With DFT (PBE), we obtain for layered α-LiAlO₂ (-1.2% isotropic strain within the (0001) plane) a computed VBM–CBM gap of 6.51 eV. Calculations on ordered ReS₀.₅Se₁.₅ (P3m1, no. 156) with MS2 (remark: doubtful: it includes the strain energy of another functional's geometry) yield a heat of formation of -0.10 eV per atom. With DFT (r2SCAN), we obtain for Sc₄YInN₆ (Pm, no. 6) a computed min. direct gap of 0.921 eV. With RPBE, we obtain for CdZnS2 (P-4m2) (-0.5% biaxial strain in the (110) plane) a computed min. direct gap of 1.549 eV. With rev-vdW-DF2, we obtain for ZrSnS₄ (C2/m, no. 12) a V/N of 22.9 Å³/atom. Calculations on ordered Mg₀.₅Zn₀.₅O (P3m1, no. 156) (+2% equibiaxial strain in (0001), other strain components zero) with PBEsol+D3 (remark: without LO-TO splitting) yield a highest-frequency Γ mode without LO–TO splitting of 525 cm⁻¹. With optB88-vdW, we obtain for HfSSe (C2/m, no. 12) (remark: without LO-TO splitting) a highest-frequency Γ mode without LO–TO splitting of 307 cm⁻¹. Calculations on SnF4 (I4/mmm) with PBE0 yield a computed min. direct gap of 6.356 eV. With PBE+U, we obtain for beta-CoSO₄ a heat of formation of -1.75 eV per atom. As measured, CoSO4 (Pnma) has a formation enthalpy of -867.9 kJ/mol (298 K). Calculations on GeSiS2Se2 (C2) with DFT (LDA) yield a G_VRH of 16.10 GPa, a VRH Young's modulus of 40.06 GPa, a Poisson's ratio (Voigt–Reuss–Hill average) of 0.244, a polycrystalline longitudinal sound velocity of 3.517 km/s and a transverse acoustic velocity vT in polycrystalline form of 2.046 km/s. Calculations on Ag₂TaNbO₆ (R3, no. 146) with revTPSS yield a computed VBM–CBM gap of 1.66 eV. Calculations on Sn₂ZrS₅Se (P3m1, no. 156) with GLLB-SC yield a directionally averaged hole effective mass (harmonic mean) of 0.623 m₀. Calculations on Fe₆AlSbN₂ (Fm-3m, no. 225) with PET-OMat-S (machine-learned potential) yield a heat of formation of -0.12 eV per atom. With revTPSS, we obtain for HfTa₂Nb₂N₅ (I4mm, no. 107) a density of states within about 0.2 eV of the Fermi energy of 0.351 states/eV per atom. With DFT (PBEsol), we obtain for MgAl₂O₄ spinel (Fd-3m, no. 227) (-0.5% isotropic strain within the (001) plane) a V/N of 9.5 Å³/atom. Measurements on unstrained MgAl2O4 (Fd-3m) find a volume of 9.42 Å³/atom (diffraction). With PET-OMat-S (machine-learned potential), we obtain for Cd₃BeSe₄ (Cmmm, no. 65) a frequency of the lowest Γ-point optical mode (negative values denote imaginary frequencies) of -239.7 cm⁻¹.